DFT results

According to HSE06 hybrid DFT, InGaZnO4 [#160] has a cell volume per atom of 11.7 Å³/atom.
At the DFT-LDA level, Be4TeO7 [F-43m] shows a cell volume per atom of 8.9 Å³/atom. Experimentally, it has a volume of 9.06 Å³/atom (diffraction).
According to r2SCAN meta-GGA, ReSn4 [#139] has a cell volume per atom of 25.0 Å³/atom.
According to r2SCAN meta-GGA, V2Pd [#129] (2 GPa) has a cell volume per atom of 13.7 Å³/atom.
At the GGA-PBEsol level, Ba4AsCl5 [#71] shows a cell volume per atom of 35.1 Å³/atom.
At the PET-OMAD-S (machine-learned potential) level, ZrSi2C3 [#44] (-3% uniaxial deformation along [010]) shows a cell volume per atom of 12.0 Å³/atom.
At the GGA-PBEsol level, MgZr6Al [#123] shows a cell volume per atom of 20.9 Å³/atom.
At the rVV10 level, Hf2PtSe3Te3 [Cm] (-2% uniaxial strain along [010]) shows a cell volume per atom of 27.3 Å³/atom.
At the GGA-PBEsol level, HgIn2Se4 [#111] shows a cell volume per atom of 28.3 Å³/atom. In the lab, HgIn2Se4 (I-4) shows a volume of 28.00 Å³/atom (diffraction).
According to DFT-LDA, 4H-SiC has a cell volume per atom of 10.2 Å³/atom. Experimentally, SiC (R3m) has a volume of 10.34 Å³/atom (diffraction).
According to optB88-vdW, N [C2221] has a cell volume per atom of 19.4 Å³/atom.
According to BEEF-vdW, VTiSiC3 [#156] (6 GPa) has a cell volume per atom of 11.4 Å³/atom.
At the PET-MAD-S 1.6 (machine-learned potential) level, TiSi2C3 [#186] (+1% uniaxial deformation along [0001]) shows a cell volume per atom of 11.3 Å³/atom.
At the rVV10 level, Mg2AsPS6 [#146] shows a cell volume per atom of 21.6 Å³/atom.
According to PBEsol+D3, Li2CdSnSe2Te2 [#5] has a cell volume per atom of 27.8 Å³/atom.
At the r2SCAN meta-GGA level, double perovskite Sr2AlTaO6 [#225] (2 GPa) shows a cell volume per atom of 11.7 Å³/atom.
At the DFT-LDA level, Sr3NF3 [Pm-3m] shows a cell volume per atom of 18.3 Å³/atom.
At the TM level, Ta2O5 [#59] ((001)-plane biaxial strain: -1%) shows a cell volume per atom of 13.8 Å³/atom. Measurements on unstrained Ta2O5 (Pmmm) find a volume of 12.73 Å³/atom (diffraction).
According to BEEF-vdW, KGaGe [#194] has a cell volume per atom of 30.2 Å³/atom.
According to GGA-PBEsol, Ta2MoWC3 [#160] has a cell volume per atom of 11.6 Å³/atom.
At the PET-OMAD-S (machine-learned potential) level, La2Ag2O5 [#12] (4 GPa) shows a cell volume per atom of 14.3 Å³/atom.
According to r2SCAN meta-GGA, Li3LaAs2 [#164] has a cell volume per atom of 19.2 Å³/atom.
At the r2SCAN meta-GGA level, Sc3Bi2S [#12] shows a cell volume per atom of 23.9 Å³/atom.
At the AM05 level, CuPt [#123] shows a cell volume per atom of 13.2 Å³/atom.
According to HSE06 hybrid DFT, LaCuAl2Ga [#42] has a cell volume per atom of 19.4 Å³/atom.
At the r2SCAN+rVV10 level, GeSb2Te4 [#160] shows a cell volume per atom of 31.5 Å³/atom.
At the GGA-PBEsol level, VGeP [#129] shows a cell volume per atom of 13.9 Å³/atom.
According to DFT-LDA, Sr3AsP [#59] has a cell volume per atom of 30.3 Å³/atom.
At the GGA-PBEsol level, CaMgAl [P4/nmm] (at 2 GPa) shows a cell volume per atom of 24.4 Å³/atom.
At the DFT-LDA level, cubic CaSnO3 shows a cell volume per atom of 12.6 Å³/atom. When CaSnO3 (Pm-3m) is measured, the volume is 10.97 Å³/atom (diffraction).
According to r2SCAN meta-GGA, Cd2Mg3S2Te3 [#160] ((0001)-plane biaxial strain: +2%) has a cell volume per atom of 30.7 Å³/atom.
According to r2SCAN+SOC, YHfAu4 [P4/mmm] has a cell volume per atom of 19.4 Å³/atom.